r²SCAN run on MoHfC (space group P3m1, trigonal) (remark: doubtful) finished: e-ph resistivity at 300 K (I ∥ ab) = 121.5 μΩ·cm, ρ_ph(300 K) along c = 167.7 μΩ·cm, electron-phonon mass enhancement parameter λ = 0.462, electronic mean free path at T = 300 K = 2.744 nm
r²SCAN run on Mo (space group Im-3m), +0.8% biaxial strain in the (001) plane finished: e-ph resistivity at 300 K (I ∥ ab) = 5.681 μΩ·cm, ρ_ph(300 K) along c = 5.615 μΩ·cm, electron-phonon mass enhancement parameter λ = 0.428, electronic mean free path at T = 300 K = 12.83 nm; vs lab value: unstrained Mo (Im-3m): resistivity 5.03 μΩ cm (273 K, ideal part, residual resistivity excluded); unstrained Mo (bcc, Im-3m): resistivity 5 μΩ cm (298 K), electron–phonon coupling constant 0.41
PBEsol run on yttrium hypocarbide (space group R-3m, rhombohedral), under 6 GPa pressure finished: e-ph resistivity at 300 K (I ∥ ab) = 40.64 μΩ·cm, ρ_ph(300 K) along c = 75.33 μΩ·cm, electron-phonon mass enhancement parameter λ = 0.318, electronic mean free path at T = 300 K = 3.774 nm; vs lab value: Y2C (R-3m) at ambient pressure: resistivity 446 μΩ cm (293 K)
r²SCAN run on In2Li3 (space group R-3m, rhombohedral) finished: e-ph resistivity at 300 K (I ∥ ab) = 10.55 μΩ·cm, ρ_ph(300 K) along c = 16.19 μΩ·cm, electron-phonon mass enhancement parameter λ = 0.327, electronic mean free path at T = 300 K = 14.76 nm
PBEsol run on fluorite-type cobalt disilicide, uniaxial [001] strain of -2% finished: e-ph resistivity at 300 K (I ∥ ab) = 8.887 μΩ·cm, ρ_ph(300 K) along c = 9.417 μΩ·cm, electron-phonon mass enhancement parameter λ = 0.378, electronic mean free path at T = 300 K = 10.82 nm; vs lab value: unstrained CoSi2 (Fm-3m): resistivity 15 μΩ cm (single crystal, 298 K, high residual resistivity from defects), resistivity 17.2 μΩ cm (single crystal, 298 K, high residual resistivity from defects)
PBEsol run on Al2IrRh (space group P4/mmm, tetragonal), lattice fixed to that of RhNiAl2 finished: e-ph resistivity at 300 K (I ∥ ab) = 4.735 μΩ·cm, ρ_ph(300 K) along c = 5.011 μΩ·cm, electron-phonon mass enhancement parameter λ = 0.158, electronic mean free path at T = 300 K = 66.42 nm
PBEsol run on AlNb2C MAX phase (space group P6_3/mmc, hexagonal), under 2 GPa pressure finished: e-ph resistivity at 300 K (I ∥ ab) = 11.37 μΩ·cm, ρ_ph(300 K) along c = 55.31 μΩ·cm, electron-phonon mass enhancement parameter λ = 0.348, electronic mean free path at T = 300 K = 9.277 nm; vs lab value: AlNb2C (211 MAX phase, P63/mmc) at ambient pressure: resistivity 39 μΩ cm (300 K); AlNb2C (P63/mmc) at ambient pressure: resistivity 29 μΩ cm (300 K)
PBEsol run on D022-Ga3Ti, +1% biaxial strain in (001), no Poisson relaxation finished: e-ph resistivity at 300 K (I ∥ ab) = 12.70 μΩ·cm, ρ_ph(300 K) along c = 13.81 μΩ·cm, electron-phonon mass enhancement parameter λ = 0.225, electronic mean free path at T = 300 K = 11.61 nm
r²SCAN run on ordered MoSb0.5P0.5 (space group P-6m2, hexagonal), lattice fixed to that of Mo2AsP finished: e-ph resistivity at 300 K (I ∥ ab) = 17.96 μΩ·cm, ρ_ph(300 K) along c = 10.47 μΩ·cm, electron-phonon mass enhancement parameter λ = 0.327, electronic mean free path at T = 300 K = 7.674 nm
PBEsol run on B32 GaLi, -3% biaxial strain in (001), no Poisson relaxation (remark: doubtful) finished: e-ph resistivity at 300 K (I ∥ ab) = 36.37 μΩ·cm, ρ_ph(300 K) along c = 34.27 μΩ·cm, electron-phonon mass enhancement parameter λ = 0.256, electronic mean free path at T = 300 K = 23.25 nm
PBEsol run on rutile rhodium(IV) oxide, under 6 GPa pressure finished: e-ph resistivity at 300 K (I ∥ ab) = 8.805 μΩ·cm, ρ_ph(300 K) along c = 11.71 μΩ·cm, electron-phonon mass enhancement parameter λ = 0.171, electronic mean free path at T = 300 K = 12.59 nm; vs lab value: RhO2 (P42/mnm): resistivity 80 μΩ cm (film, 295 K)
r²SCAN run on rock-salt HfC (space group Fm-3m), -1% biaxial strain in the (001) plane finished: e-ph resistivity at 300 K (I ∥ ab) = 12.17 μΩ·cm, ρ_ph(300 K) along c = 13.16 μΩ·cm, electron-phonon mass enhancement parameter λ = 0.184, electronic mean free path at T = 300 K = 26.11 nm; vs lab value: unstrained HfC (Fm-3m): resistivity 37 μΩ cm (295 K, handbook value); unstrained HfC (rock salt, Fm-3m): resistivity 45 μΩ cm